formula, space group, expt., theory, result
triclinic Sm2(SeO3)3, "P-1, no. 2", "Sm2(SeO3)3 (phase not stated): formation enthalpy -2921 kJ/mol, or -2.162 eV/atom (298 K, decomposition equilibrium temperature dependence)", DFT (r2SCAN), formation energy -2.02 eV/atom
tetragonal lanthanum rhodium palladium boride (LaRh2PdB), "P4/mmm, no. 123", -, DFT (r2SCAN), "electrons per atom (filled shells, Pd 4d) 9.1; band centre from the Fermi level (filled shells, Pd 4d) -4.09 eV; electrons per atom (filled shells, B 2p) 2.4; band centre from the Fermi level (filled shells, B 2p) -4.71 eV"
triclinic rubidium indium titanium iodide (Rb2InTiI6), "P-1, no. 2", -, r²SCAN+U+rVV10, field gradient Vzz (Rb) -1.32 ×10²¹ V/m²; field gradient's asymmetry (Rb) 0.71; quadrupole coupling size (Rb) 4.27 MHz; highest NQR line (Rb) 2.31 MHz; field gradient Vzz (In) -1.35 ×10²¹ V/m²; field gradient's asymmetry (In) 0.90
trigonal lithium protactinium palladium arsenide (LiPaPd2As2), "P-3m1, no. 164", -, DFT (r2SCAN), distance to the next valence band 0.00 eV
orthorhombic La4Rh3Zn intermetallic, "Pmm2, no. 25", -, DFT (r2SCAN), colour CIELAB (L*) 78; colour CIELAB (a*) 0.00; colour CIELAB (b*) 2; colour CIELAB (C*) 2
orthorhombic Ba2Pd5Cu5 intermetallic, "Pmmm, no. 47", -, DFT (r2SCAN), nearest neighbours (Pd–Cu) 2.60 Å; nearest neighbours (Pd–Pd) 2.75 Å; nearest neighbours (Ba–Pd) 3.02 Å
Na4Al3Si3O12Cl, P-43n, -, hybrid DFT (HSE06), computed band gap 6.51 eV
rhombohedral Sc4Rh2CuZn intermetallic, "R-3m, no. 166", -, DFT (r2SCAN), volume 17.1 Å³/atom
tetragonal YZnGa2Al intermetallic, "I-4m2, no. 119", -, DFT (r2SCAN), permittivity at 633 nm (ε1) 0.58; permittivity at 633 nm (ε2) 23
TaCu, Pmmn, -, DFT (r2SCAN), "electrons per atom (filled shells, Ta 5d) 4.1; band centre from the Fermi level (filled shells, Ta 5d) -2.49 eV; electrons per atom (filled shells, Cu 3d) 9.6; band centre from the Fermi level (filled shells, Cu 3d) -3.66 eV"
monoclinic Y6P3TeSe2, "C2/m, no. 12", -, DFT (r2SCAN), bulk modulus 82 GPa
orthorhombic Ti4V9Al11 intermetallic, "Cmmm, no. 65", -, DFT (r2SCAN), "electrons per atom (filled shells, Ti 3d) 3.0; band centre from the Fermi level (filled shells, Ti 3d) -1.47 eV; electrons per atom (filled shells, V 3d) 4.0; band centre from the Fermi level (filled shells, V 3d) -1.81 eV; electrons per atom (filled shells, Al 3p) 2.4; band centre from the Fermi level (filled shells, Al 3p) -3.51 eV"
rhombohedral LaCu2Zn intermetallic, "R-3m, no. 166", -, DFT (r2SCAN), permittivity at 633 nm (ε1) -8.7; permittivity at 633 nm (ε2) 12
triclinic C6H11NO2, "P-1, no. 2", -, hybrid DFT (HSE06), computed band gap 6.59 eV
trigonal yttrium platinum gallium boride (Y3Pt9GaB2), "P-3m1, no. 164", -, DFT (r2SCAN), volume 17.1 Å³/atom
rhombohedral yttrium scandium antimonide (Y5Sc3Sb8), "R-3m, no. 166", -, r²SCAN+rVV10, bulk modulus 68 GPa
CsRbNiCl4, P21/m, -, r²SCAN+U+rVV10, "electrons per atom (filled shells, Cl 3p) 5.7; band centre from the valence band top (filled shells, Cl 3p) -1.43 eV"
tetragonal Ba2Pd4AuGa3 intermetallic, "P-4m2, no. 115", -, DFT (r2SCAN), mean Bader basin volume (Ba) 24.8 Å³; mean Bader basin volume (Pd) 22.5 Å³; mean Bader basin volume (Au) 23.9 Å³; mean Bader basin volume (Ga) 17.3 Å³
orthorhombic Y2NiRhAl4 intermetallic, "Amm2, no. 38", -, DFT (r2SCAN), interband ε2 (0.5 eV) 68; interband ε2 (0.75 eV) 32; interband ε2 (1 eV) 23; interband ε2 (1.25 eV) 23; interband ε2 (1.5 eV) 25; interband ε2 (2 eV) 17
tetragonal Zr2MnCu intermetallic, "P4/mmm, no. 123", -, DFT (r2SCAN), log moment slope with log volume 1.11; hydrostatic bulk modulus 101 GPa
triclinic NaErP2S6, "P-1, no. 2", -, DFT (r2SCAN), elastic constant (C11) 52.6 GPa; elastic constant (C12) 14.7 GPa; elastic constant (C13) 17.7 GPa; elastic constant (C22) 55.4 GPa; elastic constant (C23) 25.3 GPa; elastic constant (C33) 57.4 GPa
monoclinic ordered Zr2Te2.5Se0.5, "C2/m, no. 12", -, r²SCAN+rVV10, "electrons per atom (filled shells, Se 4p) 4.3; band centre from the Fermi level (filled shells, Se 4p) -6.07 eV"
Cu5Zn7In, Imm2, -, DFT (r2SCAN), states at the Fermi level 0.16 per eV per atom
TiNb3O6, R-3, -, r²SCAN+U, elastic constant (C11) 263 GPa; elastic constant (C12) 110 GPa; elastic constant (C13) 116 GPa; elastic constant (C33) 264 GPa; elastic constant (C44) 97.8 GPa; elastic constant (C14) 25.9 GPa
banalsite (Na2BaAl4Si4O16), "Iba2, no. 45", -, DFT (r2SCAN), distance to the next valence band 0.00 eV
monoclinic C5H8O5Zn, "P21/c, no. 14", -, r²SCAN+rVV10, mean Bader charge (Zn) 1.42 e; mean Bader charge (H) 0.18 e; mean Bader charge (C) 0.68 e; mean Bader charge (O) -1.26 e
triclinic KSb2(PO4)(SO4)2, "P-1, no. 2", -, DFT (r2SCAN), computed band gap 4.77 eV
triclinic CeP5O14, -, volume 13.53 Å³/atom (diffraction), r²SCAN+U, volume 13.7 Å³/atom
tetragonal Ni5Pd3 intermetallic, "P4/mmm, no. 123", -, DFT (r2SCAN), mean Bader charge (Ni) 0.06 e; mean Bader charge (Pd) -0.10 e
monoclinic mercury titanium bromide (HgTi2Br6), "C2/m, no. 12", -, r²SCAN+U+rVV10, computed least direct gap 1.38 eV; computed band gap with spin-orbit coupling 1.34 eV
monoclinic AgSnSbTe3, "P21/m, no. 11", -, r²SCAN+rVV10, volume 30.0 Å³/atom
Cu5InGe, P4/mmm, -, DFT (r2SCAN), resistivity times mean free path along worst axis 10.4 ×10⁻¹⁶ Ω m²